{"formula": "SrAu2Zn2", "sg": "P4/nmm", "xc": "GGA-PBEsol", "bulk elastic modulus [GPa]": 75}
{"formula": "TiCo2Al5", "sg": "I4/mmm", "xc": "EAM (force field)", "remark": "doubtful: it relaxed to a cell whose proportions differ from the given one's by over 8%", "bulk elastic modulus [GPa]": 77}
{"formula": "MgScPdNi", "sg": "F-43m", "xc": "WC", "bulk elastic modulus [GPa]": 111}
{"formula": "YNi2Ge", "sg": "P6_3/mmc", "xc": "PET-OMat-S (machine-learned potential)", "bulk elastic modulus [GPa]": 101}
{"formula": "CaZrWO6", "sg": "P312", "xc": "r²SCAN", "bulk elastic modulus [GPa]": 110}
{"formula": "Bi2Se3", "sg": "P-3m1", "measured": "Bi2Se3 (R-3m): bulk modulus 32.9 GPa (powder, equation-of-state fit)", "xc": "PBEsol+D3(BJ)", "bulk elastic modulus [GPa]": 52}
{"formula": "CuPt4Ni3", "sg": "I4/mmm", "xc": "r²SCAN", "bulk elastic modulus [GPa]": 228}
{"formula": "Hf5AlC2", "sg": "P-6m2", "xc": "PET-OMat-S (machine-learned potential)", "bulk elastic modulus [GPa]": 126}
{"formula": "SrMgAg5", "sg": "I-4m2", "xc": "GGA-PBEsol", "bulk elastic modulus [GPa]": 72}
{"formula": "InTaNi2", "sg": "P4/mmm", "xc": "HSE", "bulk elastic modulus [GPa]": 159}
{"formula": "LuSbO3", "sg": "R3m", "xc": "MACE-MPA-0 (machine-learned potential)", "bulk elastic modulus [GPa]": 85}
{"formula": "In3Al2P5", "sg": "R3m", "xc": "GGA-PBEsol", "bulk elastic modulus [GPa]": 74}
{"formula": "ZrSn2S6", "sg": "P-3m1", "xc": "rev-vdW-DF2", "bulk elastic modulus [GPa]": 36}
{"formula": "WPd4Ag", "sg": "Pmmm", "xc": "EAM (force field)", "bulk elastic modulus [GPa]": 161}
{"formula": "Nb5CoZn4", "sg": "P4/mmm", "xc": "r²SCAN", "bulk elastic modulus [GPa]": 151}
{"formula": "SrPdIrAl5", "sg": "Imm2", "xc": "PET-OMat-S (machine-learned potential)", "bulk elastic modulus [GPa]": 75}